Crystal; Symmetry; Case; expt.; Theory; Result
B2 CuZn; -; (111) plane strained biaxially by -1%; unstrained CuZn (Pm-3m): volume = 12.77 Å³/atom (diffraction); PBEsol; average volume per atom 12.1 Å^3/atom
GaAl2P2Sb; P3m1, No. 156; -; -; PBEsol; K0 73 GPa
MoVC2; P-3m1, No. 164; -; -; LDA+SOC; "density of electronic states g(E) within roughly 0.2 eV on either side of the Fermi level 0.716 states/eV per atom; average Fermi velocity 3.126 10⁵ m/s"
AlB2N2P; I-4m2; -; -; LDA; average volume per atom 9.1 Å^3/atom